formula; space group; case; theory; remark; bulk modulus [GPa]; measured
YLuLa6O2; Pmma; 2 + 2 superlattice; SevenNet-l3i5 (machine-learned potential); -; 54; -
MgP2; I4122, tetragonal; -; SG4; -; 49; -
CeAuSbBi; Pmm2, orthorhombic; -; MACE-MPA-0 (machine-learned potential); -; 60; -
Co4Ni4N; I4/mmm, tetragonal; 1 + 1 superlattice; SevenNet-l3i5 (machine-learned potential); -; 299; -
Nd2MnReGe2; P-4m2, tetragonal; 1 + 1 superlattice; PET-OMat-S (machine-learned potential); -; 86; -
ordered CdSe0.5S0.5; P3m1, trigonal; 3 + 3 superlattice; PBEsol; -; 56; -
Hf4Au2AlIn; P4/nmm, tetragonal; 2 + 2 superlattice; PET-OMat-S (machine-learned potential); -; 115; -
Ca2ZnCdP2; Cm, monoclinic; 1 + 1 superlattice; PET-OMat-S (machine-learned potential); -; 52; -
Sc2GeTe; R-3m; -; PET-OMat-S (machine-learned potential); -; 63; -
BaCaAg; Cmcm; -; MACE-MPA-0 (machine-learned potential); -; 19; -
rutile SnO2; P42/mnm, tetragonal; -; rigid-ion Morse (force field); -; 214; bulk modulus 212.3 GPa (adiabatic)
ordered InSb0.5As0.5; P4/mmm, tetragonal; 1 + 1 superlattice; MACE-MPA-0 (machine-learned potential); -; 52; -
Fe3Co; Pmmn; -; PET-OMat-S (machine-learned potential); -; 164; -
CuHg2GaSe4; I-42m, tetragonal; -; SevenNet-0 (machine-learned potential); -; 49; -
rock-salt ZrC; Fm-3m; -; r²SCAN; -; 231; bulk modulus 223.1 GPa (rock salt, single crystal, from stiffness constants)
Nb2Mo2C3; R3m; 4 + 4 superlattice; PET-OMAD-S (machine-learned potential); -; 253; -
Hf4Ga2BC; R3m, rhombohedral; 1 + 1 superlattice; PET-OMat-S (machine-learned potential); -; 118; -
ZrPdPtGe2; I-4m2; -; PET-OMAD-S (machine-learned potential); -; 156; -
Bi2Se2ICl; P3m1, trigonal; 2 + 2 superlattice; r²SCAN+D3(BJ); -; 23; -
Sr2Pt6BC; P4mm, tetragonal; 1 + 1 superlattice; PBEsol; -; 169; -
MoWB2O8; P-4, tetragonal; 1 + 1 superlattice; SevenNet-l3i5 (machine-learned potential); -; 17; -
MgYCuAsP; P3m1, trigonal; 2 + 2 superlattice; PBEsol; doubtful: differences from other cells or methods may come from unequal k-meshes, smearings or other settings; 81; -
TaCoMo; Imma, orthorhombic; 1 + 1 superlattice; r²SCAN; -; 252; -
Ti2CdAu; Pmm2, orthorhombic; 3 + 3 superlattice; MACE-MPA-0 (machine-learned potential); -; 114; -
Cu2AlGaO4; P-3m1, trigonal; 1 + 1 superlattice; MACE-MPA-0 (machine-learned potential); -; 151; -
Ni2Pd2GeSi; P4mm, tetragonal; 1 + 1 superlattice; MACE-MPA-0 (machine-learned potential); -; 141; -
rock-salt ZnO; -; -; PBEsol0; doubtful: the result may have an error that comes from the set-up or the analysis; 172; bulk modulus 191 GPa (powder, 300 K, X-ray P-V-T Birch-Murnaghan fit)
Sc4Hf2TlIn; P4/mmm; 1 + 1 superlattice; PET-OMat-S (machine-learned potential); -; 69; -
MnNi4Cu3; P4/mmm, tetragonal; -; PET-OMat-S (machine-learned potential); -; 126; -
NiPtO4; P-3m1; 1 + 1 superlattice; rVV10; -; 79; -
MgZnSi; P42/mmc; 1 + 1 superlattice; r²SCAN; -; 66; -
CuSiAsTe; R3m; -; PET-OMat-S (machine-learned potential); -; 59; -